DFT results

Compound & Symmetry & Case & Theory & Result & lab value \\
\hline
chromium silicon tritelluride (CrSiTe$_3$) & R$\bar{3}$ & - & DFT-HSE06 & calculated direct band gap 1.28 eV & smallest direct gap = 1.2 eV \\
ZnIn$_2$GeN$_4$ & Pc & - & DFT-r2SCAN & calculated direct band gap 0.82 eV & - \\
FeRu$_5$Al$_4$ & P4/mmm & - & DFT-r2SCAN & rigidity modulus 120 GPa; modulus of elasticity 305 GPa & - \\
δ-AuSn & P6$_3$/mmc & - & DFT-r2SCAN & rigidity modulus 23 GPa; modulus of elasticity 64 GPa & Young's modulus = 71 GPa (resonance) \\
InCrMo$_2$O$_6$ & R3 & - & r²SCANh & atomic volume 11.3 Å³/atom & - \\
Cr$_2$ZrGeTe$_6$ & Fdd2 & - & r²SCAN+rVV10 & E$_{form}$ -0.49 eV per atom & - \\
Mg4Ga6Te13 & I-43m & - & r²SCANh & atomic volume 37.0 Å³/atom & - \\
SiTeS4 & C2221 & - & r²SCAN+rVV10 & net magnetization 0.00 μB per atom & - \\
CoAlB & Pmmm & - & DFT-r2SCAN & maximum atomic magnetic moment μ$_{max}$ 0.71 μB; magnetization 0.00 T; magnitude of the spin polarization at the Fermi level 0.00 %; energy change from FM to the most stable non-FM ordering -12 meV per magnetic atom & - \\
MgRu & P4/mmm & no spin & DFT-r2SCAN & E$_{form}$ 0.25 eV per atom & - \\
LiBe$_2$AlO$_4$ & R3m & - & DFT-r2SCAN & rigidity modulus 138 GPa; modulus of elasticity 331 GPa & - \\
Sr$_2$MoO$_5$ & P2$_1$/c & - & r²SCAN+rVV10 & crystal density 5.38 g/cm3; formation energy with respect to competing phases -4 meV/atom; atomization energy per atom 5.91 eV per atom & - \\
KTcO3 & Pm-3m & - & DFT-r2SCAN & largest hopping integral in the frontier d bands 0.405 eV; frontier d-level spread 0.00 eV; bandwidth W of the frontier d manifold 3.88 eV; dimensionality of the strong-hopping network 3 & - \\
Ag$_2$MnSnTe$_4$ & I$\bar{4}$2m & - & DFT-HSE06 & calculated VBM–CBM gap 0.77 eV & - \\
CuSiO3 & P-62m & - & r²SCAN+U+rVV10 & crystal density 3.65 g/cm3; formation energy with respect to competing phases 65 meV/atom & - \\
SrCo$_3$O$_6$ & C2 & - & r²SCAN+U & net magnetization 0.00 μB per atom & - \\
MgSbTe & P$\bar{3}$m1 & - & r²SCAN+rVV10 & atomic volume 34.0 Å³/atom & - \\
BiGeNbSe6 & P-1 & - & r²SCAN+rVV10 & E$_{form}$ -0.55 eV per atom & - \\
CsCoO$_2$ & I$\bar{4}$2d & - & r²SCAN+U & E$_{form}$ -1.38 eV per atom & - \\
RuTaO$_4$ & I4$_1$md & - & DFT-HSE06 & calculated VBM–CBM gap 1.44 eV & - \\
Ba5Mo2Tc3O15 & P63/mmc & - & SCAN & atomic volume 13.4 Å³/atom & - \\
Sr$_2$YBiSe$_5$ & P$\bar{1}$ & - & DFT-r2SCAN & atomic volume 31.5 Å³/atom & - \\
MoRuAu$_{2}$O$_{6}$ & #2 & - & DFT-r2SCAN & net magnetization 0.00 μB per atom & - \\
hexagonal chromium disilicide & - & (11$\bar{2}$0) surface, no spin & DFT-r2SCAN & surface energy 2.26 J/m2 & - \\
LiGa$_2$AsS$_2$ & I$\bar{4}$m2 & - & DFT-r2SCAN & calculated VBM–CBM gap 1.51 eV & - \\
Mg$_3$SbN & R$\bar{3}$m & - & DFT-r2SCAN & E$_{form}$ -0.72 eV per atom & - \\
Au$_2$RuO$_6$ & P4$_2$/mnm & - & DFT-r2SCAN & E$_{form}$ -0.30 eV per atom & - \\
ZrB3 & C2/m & - & DFT-r2SCAN & atomic volume 9.4 Å³/atom & - \\
LiBa$_4$MnWTeO$_{12}$ & P3m1 & - & r²SCAN+U & rigidity modulus 56 GPa; modulus of elasticity 142 GPa & - \\
MnFeTe$_2$ & Pmma & - & DFT-HSE06 & calculated VBM–CBM gap 1.00 eV & - \\
Al$_2$W$_3$N$_6$ & Cm & (010) surface & DFT-r2SCAN & surface energy 3.57 J/m2 & - \\
Ga$_2$SiO$_3$ & P2$_1$ & - & DFT-r2SCAN & atomic volume 14.4 Å³/atom & - \\